K2RuBr6 in #139 was studied in r2SCAN+rVV10, where its density equals 4.12 g/cm³, its energy above competing phases equals -47 meV/atom and its cohesive energy equals 3.06 eV/atom. Within PBE, CaGdAlO4 in Cmc21 is found to have a formation energy of -3.15 eV/atom. Li6MoAs3 in #12 was studied in r2SCAN, where its largest atomic moment equals 0.85 μB, its magnetisation equals 0.00 T and its size of the spin polarisation at Fermi level equals 0.0 %. Sc2MgZnSi2 in #71 was studied in r2SCAN, where its density equals 3.64 g/cm³, its energy above competing phases equals 66 meV/atom, its cohesive energy equals 3.99 eV/atom and its states at Fermi level equals 0.30 per eV per atom. LaZnGa in P63/mmc was studied in r2SCAN, where its bulk modulus equals 66 GPa. SnI2F2 in #146 was studied in an optimally tuned hybrid (PBE-based), where its tuned share of exact exchange at short range equals 46.6 % and its spread of the Wannier function that it's tuned on equals 2.35 Å². Na3Gd3Se2S4 in #164 was studied in PBE, where its magnetic moment equals 0.00 μB/atom. Within r2SCAN+U, Fe8Ge3O16 in #8 is found to have a volume of 11.1 Å³/atom. Na2Ta4W5H10 in #139 was studied in r2SCAN, where its formation energy equals -0.14 eV/atom. Within r2SCAN, Sr2HoRuO6 in P21/c (remark: 4f levels left out) is found to have a calculated band gap of 1.09 eV. Within r2SCAN, NaSrZn2Ge2 in P-3m1 is found to have a density of 4.67 g/cm³, an energy above competing phases of 58 meV/atom and a states at Fermi level of 0.55 per eV per atom. Within r2SCAN+U, K5Mo11O31 in #3 (remark: the magnetic order is undecided) is found to have a largest atomic moment of 0.97 μB, a magnetisation of 0.13 T, a size of the spin polarisation at Fermi level of 100 % and a lead of parallel spins over the best other order of -71 meV per magnetic atom. Within r2SCAN, Ba2ScOsO6 in #123 is found to have a density of 7.40 g/cm³, an energy above competing phases of 42 meV/atom and a cohesive energy of 6.08 eV/atom. Within r2SCAN, KNaCoN in #47 is found to have a largest atomic moment of 1.38 μB, a magnetisation of 0.00 T and a lead of parallel spins over the best other order of -309 meV per magnetic atom. Within r2SCAN+U, RbFeTe2O8 in #12 is found to have a magnetic moment of 0.00 μB/atom. Pb3F10 in C2/m was studied in r2SCAN+rVV10, where its magnetic moment equals 0.00 μB/atom. Ni2CoSi in F-43m was studied in r2SCAN, where its density equals 7.98 g/cm³, its energy above competing phases equals 117 meV/atom, its cohesive energy equals 4.96 eV/atom and its states at Fermi level equals 1.12 per eV per atom. ReSCl in #12 was studied in PBE, where its formation energy equals -0.69 eV/atom. Within r2SCAN+U+rVV10, LiNiBr3 in #161 is found to have a largest atomic moment of 1.62 μB, a magnetisation of 0.00 T and a lead of parallel spins over the best other order of -53 meV per magnetic atom. Within PBE, Ba3In2O5Cl2 in #139 is found to have a volume of 19.5 Å³/atom. In experiments on it, the volume is 18.64 Å³/atom (diffraction). Within r2SCAN+rVV10, NaAgO2 in C2/m is found to have a formation energy of -0.82 eV/atom. rubidium metavanadate in #57 was studied in PBE, where its density equals 3.31 g/cm³, its energy above competing phases equals -20 meV/atom and its cohesive energy equals 5.47 eV/atom. Within an optimally tuned hybrid (PBE-based), lithium beryllium phosphate in #146 is found to have a calculated excess of the least direct gap over the band gap, by the optimally tuned hybrid of 0.11 eV, a tuned share of exact exchange at short range of 37.2 % and a spread of the Wannier function that it's tuned on of 1.47 Å². elemental silicon in #122 (ISPIN = 1) was studied in PBE, where its calculated least direct gap equals 1.03 eV. Experiment gives Si (Fd-3m) a smallest direct gap of 3.4 eV (300 K).